MgGeAl2In2Te8 [Cm]; DFT-r2SCAN; calculated density 5.353 g/cm³; nearest-neighbor distance averaged over all atoms 2.761 Å; unit-cell parameter a 14.54 Å; lattice parameter b 8.532 Å; c-axis lattice parameter 8.475 Å; cell angle beta (conventional cell) 124.2 degrees
trigonal MgSe₂ [P3̄m1, no. 164]; r2SCAN+D3(BJ); calculated density 4.570 g/cm³; nearest-neighbor distance averaged over all atoms 2.661 Å; unit-cell parameter a 4.056 Å; c-axis lattice parameter 4.647 Å; minimum Mg–neighbor distance d_min 2.661 Å
monoclinic WInOCl₄ [C2/m, no. 12]; r2SCAN+rVV10; calculated density 4.825 g/cm³; nearest-neighbor distance averaged over all atoms 2.339 Å; unit-cell parameter a 11.94 Å; lattice parameter b 3.781 Å; c-axis lattice parameter 7.364 Å; cell angle beta (conventional cell) 109.0 degrees
trigonal BaCo₂Cl₆ [P3̄1m, no. 162]; DFT-r2SCAN; calculated density 3.355 g/cm³; nearest-neighbor distance averaged over all atoms 2.498 Å; unit-cell parameter a 6.387 Å; c-axis lattice parameter 6.554 Å; mean distance between the chlorine site and the 2 closest atoms 2.425 Å
Al2Pt [Cmc21]; DFT-PBEsol; calculated density 8.820 g/cm³; nearest-neighbor distance averaged over all atoms 2.578 Å; unit-cell parameter a 3.224 Å; lattice parameter b 8.461 Å; c-axis lattice parameter 6.876 Å; mean distance between the aluminum site and the 12 closest atoms 2.862 Å; vs observed: Al2Pt (Fm-3m): density = 7.963 g/cm³ (X-ray)
rhombohedral Cd₂Sn₅S₇ [R3m, no. 160]; DFT-r2SCAN; calculated density 3.921 g/cm³; nearest-neighbor distance averaged over all atoms 2.601 Å; unit-cell parameter a 3.958 Å; c-axis lattice parameter 97.65 Å; mean distance between the tin site and the 4 closest atoms 2.920 Å
fcc copper; DFT-PBEsol; calculated density 9.306 g/cm³; nearest-neighbor distance averaged over all atoms 2.522 Å; unit-cell parameter a 3.566 Å; mean distance between the copper site and the 12 closest atoms 2.522 Å; vs observed: density = 8.93 g/cm³ (cubic, 298 K), a = 3.608 Å (fcc, polycrystal, electrodeposited, 99.8% pure)
trigonal FeSi₂C₆P₆ [P3̄1m, no. 162]; rVV10; calculated density 2.204 g/cm³; nearest-neighbor distance averaged over all atoms 1.765 Å; unit-cell parameter a 6.992 Å; c-axis lattice parameter 6.581 Å; mean distance between the silicon site and the 6 closest atoms 2.577 Å
trigonal Co₃AuAl₄ [P3m1, no. 156]; r2SCAN+rVV10; calculated density 7.262 g/cm³; nearest-neighbor distance averaged over all atoms 2.530 Å; unit-cell parameter a 2.764 Å; c-axis lattice parameter 16.65 Å; mean distance between the gold site and the 12 closest atoms 2.749 Å
rock-salt lithium bromide [Fm3̄m, no. 225]; DFT-PBEsol; calculated density 3.643 g/cm³; nearest-neighbor distance averaged over all atoms 2.705 Å; unit-cell parameter a 5.410 Å; minimum Li–neighbor distance d_min 2.705 Å; vs observed: density = 3.46 g/cm³ (theoretical density), a = 5.5 Å (rock-salt, powder X-ray diffraction)
EuAuAg [C2/m]; DFT-PBEsol; calculated density 11.21 g/cm³; nearest-neighbor distance averaged over all atoms 2.853 Å; unit-cell parameter a 10.69 Å; lattice parameter b 4.667 Å; c-axis lattice parameter 7.146 Å; cell angle beta (conventional cell) 130.6 degrees
CsSbN2 [Fd-3m]; DFT-HSE06 (remark: doubtful: two programs disagree under PBEsol); calculated density 5.383 g/cm³; nearest-neighbor distance averaged over all atoms 2.359 Å; unit-cell parameter a 8.869 Å; mean distance between the antimony site and the 4 closest atoms 1.920 Å
LiNbO3 [P4mm]; DFT-HSE06; calculated density 3.945 g/cm³; nearest-neighbor distance averaged over all atoms 1.910 Å; unit-cell parameter a 3.885 Å; c-axis lattice parameter 4.123 Å; mean distance between the lithium site and the 8 closest atoms 2.511 Å; vs observed: LiNbO3 (R3c): density = 4700 kg/m³, or 4.7 g/cm³ (single crystal, trigonal 3m)
trigonal RbCoGaF₆ [P3̄1m, no. 162]; DFT-r2SCAN; calculated density 3.637 g/cm³; nearest-neighbor distance averaged over all atoms 2.048 Å; unit-cell parameter a 5.329 Å; c-axis lattice parameter 12.18 Å
GdZn5 [P6/mmm]; DFT-PBEsol; calculated density 8.132 g/cm³; nearest-neighbor distance averaged over all atoms 2.644 Å; unit-cell parameter a 5.248 Å; c-axis lattice parameter 4.146 Å; mean distance between the gadolinium site and the 18 closest atoms 3.239 Å; vs observed: a = 5.383, c = 4.215 Å (diffraction)
C7H5As [Pc]; r2SCAN+D3(BJ); calculated density 1.703 g/cm³; nearest-neighbor distance averaged over all atoms 1.173 Å; unit-cell parameter a 3.943 Å; lattice parameter b 5.674 Å; c-axis lattice parameter 14.35 Å; cell angle beta (conventional cell) 94.83 degrees